Simulation summary

- Cu2ZnSnS4 (I-42m): DFT (r2SCAN) ΔHf -0.57 eV per atom; vs lab value: Cu2ZnSnS4 (I-4): formation enthalpy = -467.6 kJ/mol